Crystal, Space group, measured, Functional, Result
hexagonal Mg2PbN, P63/mmc, -, DFT-r2SCAN, net magnetic moment μ 0.0 μB/atom
TiP-type zirconium monoarsenide, P63/mmc, "resistivity = 393 μΩ cm (powder, 300 K, four-lead)", DFT-PBEsol, room-temperature resistivity 31 μΩ·cm
Nd3S4, I-43d, linear thermal expansion coefficient = 14.5 10⁻⁶/K, DFT-r2SCAN, "fraction of the positive contribution to thermal expansion canceled by modes with negative Grüneisen parameters at 300 K (r2SCAN) 0.00 %; αV/3 at 300 K (r2SCAN, full QHA) 30.6 ppm/K"
(100) tetragonal Y5AlTe4 surface, I4/m, -, DFT-r2SCAN, E_surf 0.7 J m⁻²